sodium thallium indium iodide NaTl₂In₃I₆ [C2/m, No. 12] by r2SCAN+rVV10 → electrons per atom (filled shells, Tl 6s) 1.9, band centre from the valence band top (filled shells, Tl 6s) -4.64 eV, electrons per atom (filled shells, Tl 6p) 1.0, electrons per atom (filled shells, In 5s) 1.9, band centre from the valence band top (filled shells, In 5s) -2.82 eV, electrons per atom (filled shells, In 5p) 1.0
Ce2Re3Si5 [P4/mnc] by r2SCAN → largest spin moment within a sphere 0.47 μB, mean spin splitting in the top 1 eV of filled states 0.008 eV, mean spin splitting in the bottom 1 eV of empty states 0.004 eV, largest spin polarisation of a current 0.0 %, best other order less best altermagnet 0.7 meV per magnetic atom
YFe₆Sn₆ intermetallic [P6/mmm, No. 191] by r2SCAN → volume 17.5 Å³/atom; vs lab value: YFe6Sn6 (Cmcm): volume 17.15 Å³/atom (diffraction)
Zr₂AlFeCa₃SiO₁₂ [I-42d, No. 122] by r2SCAN+U → mean Bader charge (Ca) 1.62 e, mean Bader charge (Fe) 1.82 e, mean Bader charge (Al) 2.56 e, mean Bader charge (Zr) 2.69 e, mean Bader charge (Si) 3.31 e, mean Bader charge (O) -1.49 e
C₁₈H₁₆O₅S [P-1, No. 2] by r2SCAN+rVV10 shifted to the HSE06 gap → onset of direct absorption at 1 per μm 3.40 eV, computed onset above band gap 0.12 eV, onset of direct absorption at 10 per μm 3.53 eV, direct absorption at 589 nm 0.00 per μm, efficiency of an ideal solar cell 0.5 μm thick by direct absorption 1.2 %
Mg₂AuGa intermetallic [P2₁/m, No. 11] by r2SCAN → nearest neighbours (Au–Ga) 2.66 Å, nearest neighbours (Mg–Au) 2.74 Å
magnesium vanadium selenide MgV₂Se₄ [C2/m, No. 12] by r2SCAN → magnetisation 0.32 T
Pd₆Au₅Al intermetallic [Cmmm, No. 65] by r2SCAN → nearest neighbours (Pd–Al) 2.64 Å, nearest neighbours (Pd–Au) 2.71 Å